Within r²SCAN, CdZn2O3 [P3m1] is found to have a volumetric mass density of 6.061 g/cm3, a mean distance to the closest neighbouring atom of 2.014 angstrom, a unit-cell edge length a of 3.335 angstrom, a c-axis lattice parameter of 16.57 angstrom and an average Cd-site bond length (4 nearest neighbors) of 2.168 angstrom. cubic BaZrO3 [Pm-3m, cubic] was studied in rigid-ion Morse (force field), where its volume equals 14.8 Å³/atom. Experiment gives BaZrO3 (Pm-3m) a volume of 14.73 Å³/atom (diffraction). IrNi3Ge2Si2 [Pm, monoclinic] was studied in GGA-PBEsol, where its density of electronic states g(E) within roughly 0.2 eV on either side of the Fermi level equals 0.283 states/eV per atom. Within r²SCAN, perovskite BaZrS3 [Pnma] (+1% biaxial strain in the (100) plane) is found to have an elastic strain energy of 1.288 meV atom⁻¹ and a direction-averaged in-plane stress σip (positive for tension) of 0.829 GPa. GeSnO4 [P2_1/c, monoclinic] (biaxially strained by -0.8% in the (001) plane) was studied in PET-MAD-S 1.6 (machine-learned potential), where its lowest ω_opt(Γ) (< 0 if imaginary) equals 136.7 cm^-1. Within vdW-DF, AgBiI4 [Imma, orthorhombic] (+4.5% shear deformation between [100] and [001]) (remark: doubtful) is found to have a CBM effective mass of 0.46 mₑ. BaHI [P4/nmm, tetragonal] (+1.12% shear deformation between [100] and [001]) was studied in LDA (VWN), where its harmonic average of the effective mass of holes over crystal directions equals 0.654 mₑ. Within AM05, Ba2TiTaO6 [P4/mmm] (on the lattice of Pb2TiTaO6) is found to have a density of electronic states g(E) within roughly 0.2 eV on either side of the Fermi level of 0.197 states/eV per atom. Ge2BiSb3Se8 [Cm, monoclinic] was studied in vdW-DF2, where its CBM effective mass equals 1.50 mₑ. MgGeN2 [R-3m, rhombohedral] (biaxially strained by +2% in the (0001) plane) was studied in vdW-DF-C09 (remark: without LO-TO splitting), where its maximum zone-center phonon frequency (no LO-TO splitting) equals 631 cm^-1. perovskite KTaO3 (input structure in space group R3c) was studied in r²SCAN, where its energy relative to the Pnma phase equals -285.2 meV atom⁻¹. A two-dimensional crystal of CdAs2SnS6 was studied in GGA-PBE (remark: doubtful: it includes the strain energy of another functional's geometry), where its formation enthalpy equals -0.16 eV/atom. PdInSn2 [P-3m1] (-2.4% biaxial strain in the (10-10) plane) was studied in GGA-PBEsol, where its c-axis lattice parameter equals 5.292 angstrom, its volumetric mass density equals 8.245 g/cm3, its mean distance to the closest neighbouring atom equals 2.710 angstrom, its shortest center-to-vertex distance in the Pd coordination polyhedron equals 2.646 angstrom, its largest Pd–ligand distance in the first coordination shell equals 2.805 angstrom and its ε⊥ (normal to the (10-10) plane) equals 3.140 %. PtPb4 [Ccce, orthorhombic] (at the lattice parameters of PtSn4) was studied in GGA-PBE, where its density of electronic states g(E) within roughly 0.2 eV on either side of the Fermi level equals 0.442 states/eV per atom. Within LDA, MgIn2GeO6 [P-6m2, hexagonal] (under 2 GPa pressure) is found to have a volume strain εV of -1.132 %. Within GGA-PBEsol, Ce3HfO8 [C2/m, monoclinic] (remark: doubtful) is found to have a harmonic average of the effective mass of holes over crystal directions of 1.891 mₑ. Within GGA-PBEsol, Ba2ZrPbO6 [P4/mmm, tetragonal] (ε_[001] = +3%, uniaxial) is found to have a unit-cell edge length a of 4.208 angstrom, a c-axis lattice parameter of 8.676 angstrom, a volumetric mass density of 7.233 g/cm3, a mean distance to the closest neighbouring atom of 2.279 angstrom, a shortest center-to-vertex distance in the O coordination polyhedron of 2.104 angstrom and a largest O–ligand distance in the first coordination shell of 2.230 angstrom. 8H-ZnS [P63mc] (+1% biaxial strain in the (10-10) plane) was studied in PET-MAD-S 1.6 (machine-learned potential), where its volume equals 19.8 Å³/atom. In the lab, unstrained ZnS (8-layer polytype, P63mc) shows a volume of 19.71 Å³/atom (diffraction). A two-dimensional crystal of Zn2NBr (in-plane strain: -1%, biaxial) was studied in LDA (remark: without LO-TO splitting), where its maximum zone-center phonon frequency (no LO-TO splitting) equals 642 cm^-1. ZrPdSe4 [P2/m] (+2.4% uniaxial strain along [001]) was studied in rev-vdW-DF2, where its unit-cell edge length a equals 5.809 angstrom, its cell length b equals 3.760 angstrom, its c-axis lattice parameter equals 6.264 angstrom, its volumetric mass density equals 6.233 g/cm3, its mean distance to the closest neighbouring atom equals 2.601 angstrom and its shortest center-to-vertex distance in the Se coordination polyhedron equals 2.554 angstrom. NiAs-type AuSn (ε_[11-20] = +1%, uniaxial) was studied in GGA-PBEsol, where its volume equals 22.6 Å³/atom. When unstrained AuSn (P63/mmc) is measured, the volume is 22.35 Å³/atom (diffraction). Within vdW-DF-cx, PdBi [P6_3/mmc, hexagonal] is found to have a density of electronic states g(E) within roughly 0.2 eV on either side of the Fermi level of 0.473 states/eV per atom and an average Fermi velocity of 8.398 10⁵ m/s. TaVWN3 [Amm2] (+1.2% uniaxial strain along [001]) was studied in r²SCAN, where its largest Ta–ligand distance in the first coordination shell equals 2.194 angstrom and its average Poisson strain equals -0.238 %. Within PET-OMAD-S (machine-learned potential), W4Mo3 [Fmm2] (-0.5% biaxial strain in the (001) plane) is found to have a volume of 15.5 Å³/atom.